Computed values

Pt$_{4}$SiGe$_{3}$ [Pm, monoclinic] | GGA-PBE | average volume per atom: 16.5 Å3/atom
Sb$_{4}$S$_{3}$SeTe$_{2}$, sheet, +4% uniaxial strain along a shortest lattice vector, other dimensions held | PW91 (remark: doubtful) | VBM depth below vacuum: 5.38 eV
VOBr, sheet, on the lattice of TiOBr | GGA-PBEsol | E$_{vac}$ − E$_{F}$: 5.10 eV
Au$_{2}$Hf [I4/mmm, tetragonal], at 8 GPa | r²SCAN | average volume per atom: 17.5 Å3/atom
SnSiGe2 [P3m1] | GGA-PBE | average volume per atom: 26.0 Å3/atom
MoW$_{6}$Ta [R-3m, rhombohedral] | EAM (force field) | softest optical mode frequency at q = 0 (negative if unstable): 114.5 1/cm
orthorhombic GeSe, -1.6% biaxial strain in the (100) plane | HSE06@PBE | calculated smallest valence-to-conduction band gap at the same k-point: 1.151 eV; vs expt.: unstrained GeSe (orthorhombic layered, Pnma): smallest direct gap = 1.21 eV (300 K, photoreflectance)
ZrHf$_{4}$N$_{5}$ [I4/mmm, tetragonal], -2% biaxial strain in the (001) plane | r²SCAN (remark: doubtful) | strain energy: 20.99 meV per atom
NbHfN$_{2}$ [Imma, orthorhombic] | r²SCAN | DOS within ~0.4 eV of E$_{F}$: 0.367 states/eV per atom
GeSiS4 [I-4], +1.2% uniaxial strain along [110] | GGA-PBE | lattice constant c: 8.837 Å | mass density: 2.584 g/cm³ | average nearest-neighbor distance ⟨d$_{NN}$⟩: 2.167 Å | d$_{min}$(S–first shell): 2.148 Å | largest S–ligand distance in the first coordination shell: 2.261 Å | mean transverse strain ε$_{trans}$: -0.261 %
Co$_{7}$Ge$_{2}$Si$_{2}$ [P3m1, trigonal] | PET-OMat-S (machine-learned potential) | G$_{VRH}$: 54.75 GPa | VRH-averaged elastic modulus E: 148.5 GPa | elastic stiffness c11: 297.9 GPa | elastic stiffness c12: 180.2 GPa | elastic stiffness c13: 109.0 GPa | elastic stiffness c33: 211.6 GPa
InBNP [P3m1, trigonal] | PBE+D3(BJ) | heat of formation: 0.22 eV atom⁻¹
Ag$_{2}$GeS$_{3}$ [Cc, monoclinic] | SevenNet-0 (machine-learned potential) | average volume per atom: 22.9 Å3/atom; vs expt.: Ag2GeS3 (Cmc21): volume = 22.06 Å³/atom (diffraction)
RuNbBa$_{2}$O$_{6}$ [Fm-3m, cubic] | SevenNet-l3i5 (machine-learned potential) | longitudinal sound speed in the polycrystalline material: 6.219 km s⁻¹ | polycrystalline transverse sound velocity: 3.255 km s⁻¹ | Debye temperature from elastic wave velocities: 450.9 K
Ba2TiPbO6 [Fm-3m] | MACE-MPA-0+D3(BJ) (machine-learned potential) | G$_{VRH}$: 76.96 GPa | VRH-averaged elastic modulus E: 194.3 GPa | elastic stiffness c11: 241.5 GPa | elastic stiffness c12: 83.51 GPa | elastic stiffness c44: 75.64 GPa
TeMoO$_{6}$ [P4mm, tetragonal] | SevenNet-l3i5 (machine-learned potential) | softest optical mode frequency at q = 0 (negative if unstable): -119.2 1/cm
Co$_{6}$WTi [P4/mmm, tetragonal], +0.75% biaxial strain in the (001) plane | DFT-LDA | DOS within ~0.2 eV of E$_{F}$: 1.027 states/eV per atom
FeY$_{2}$NaO$_{6}$ [R-3, rhombohedral], +3% uniaxial strain along [0001], other dimensions held | GGA-PBEsol | electron effective mass: 1.66 m₀
Al$_{4}$P$_{3}$As [Amm2, orthorhombic], +2.4% uniaxial strain along [010] | r²SCAN (remark: without LO-TO splitting) | highest optical phonon frequency at Γ: 428 1/cm
InSb [F-43m, cubic], on the lattice of GaSb | GGA-PBE | G$_{VRH}$: 17.74 GPa | VRH-averaged elastic modulus E: 49.83 GPa | elastic stiffness c11: 100.7 GPa | elastic stiffness c12: 79.66 GPa | elastic stiffness c44: 25.17 GPa; vs expt.: unstrained InSb (zincblende, F-43m): shear modulus = 24.2 GPa (isotropic polycrystal average), Young's modulus = 61.9 GPa (isotropic polycrystal average)
Pd$_{2}$LaSb$_{2}$ [P4/nmm, tetragonal], +1% biaxial strain in the (100) plane | optB88-vdW | DOS within ~0.2 eV of E$_{F}$: 0.401 states/eV per atom | strain energy: 0.851 meV per atom | mean in-plane stress σ$_{∥}$ (positive = tensile): 0.665 GPa
HfGeTi$_{2}$O$_{8}$ [Pmm2, orthorhombic], -2% biaxial strain in the (001) plane | rev-vdW-DF2 | hole effective mass (harmonic mean over directions): 2.230 m₀
MoWGeSi$_{3}$ [Cm, monoclinic] | PET-MAD-S 1.6 (machine-learned potential) | G$_{VRH}$: 164.7 GPa | VRH-averaged elastic modulus E: 382.1 GPa
alpha-MoNiO$_{4}$ | r²SCAN | highest spin magnetic moment among all atomic sites: 1.680 μ_B; vs expt.: ordered moment = 1.62 μB (for Ni, 1.5 K, neutron powder diffraction)